Crystal	Symmetry	System	measured	Method	Remark	Result
trigonal HfSnS2Te2	P-3m1	Se incorporated on the S sublattice (Se_S), substitution level 1/8	-	r2SCAN+D3(BJ)	-	density of electronic states g(E) within roughly 0.4 eV on either side of the Fermi level 0.177 states/eV per atom
Fe7Al4Ge6	Im-3m	Mn substituting for Fe (6-fold site), 1 in 14	-	DFT (r2SCAN)	doubtful	density of electronic states g(E) within roughly 0.4 eV on either side of the Fermi level 0.474 states/eV per atom; spin polarisation in the vicinity of the Fermi level -35.19 %; total spin moment m_s of the cell 19.06 Bohr magnetons; largest atomic spin magnetic moment 2.478 Bohr magnetons
monoclinic ZrO2	P21/c	Gd incorporated on the Zr sublattice (Gd_Zr), substitution level 1/8	undoped ZrO2 (P21/c): band gap = 5.5 eV	DD-RSH-CAM	-	computed largest energy gap near the Fermi level 4.374 eV; computed E_LUMO − E_HOMO 1.623 eV; total spin moment m_s of the cell 6 Bohr magnetons; largest atomic spin magnetic moment 6.964 Bohr magnetons
rhombohedral NaTbSe2	R-3m	(11-20)-oriented surface, thickness t = 8.2 Å	-	hybrid DFT (HSE06)	doubtful	computed band gap 2.82 eV
monoclinic Au8Ga2Sb	C2/m	(110)-oriented surface, thickness t = 7.5 Å	-	BEEF-vdW	doubtful: the cells may differ in a second way, such as a distortion that only some of them made, so their differences needn't come from the stated change	WF 4.83 eV
tetragonal Al2Se2Te	I41md	As incorporated on the Se sublattice (As_Se), substitution level 1/16	-	DFT (r2SCAN)	-	unit-cell parameter a 7.328 Å; lattice constant c 10.88 Å; ⟨d⟩ from the doped site to its 3 NNs 2.437 Å; change in average atomic volume 0.834 %
LaScIn	P4/nmm	-	-	DFT (LDA)	-	computed band gap 0.00 eV
trigonal Ga7AlN6P2	P3m1	-	-	DFT (r2SCAN)	-	unit-cell parameter a 3.326 Å; lattice constant c 22.08 Å
orthorhombic Mg2PtH4	Fmmm	-	-	DFT (r2SCAN)	-	density of electronic states g(E) within roughly 0.4 eV on either side of the Fermi level 0.086 states/eV per atom
hR24-WB3	-	-	-	hybrid DFT (HSE06)	-	density of electronic states g(E) within roughly 0.4 eV on either side of the Fermi level 0.083 states/eV per atom
rhombohedral Sc3BiN	R-3m	-	-	hybrid DFT (HSE06)	-	volume 17.9 Å^3/atom
tetragonal AgIn2Sn2	I4mm	-	-	DFT-PBEsol	-	unit-cell parameter a 3.249 Å; lattice constant c 22.59 Å; volumetric mass density 8.004 g/cm³; mean nearest-neighbour distance 3.100 Å; shortest interatomic distance 2.991 Å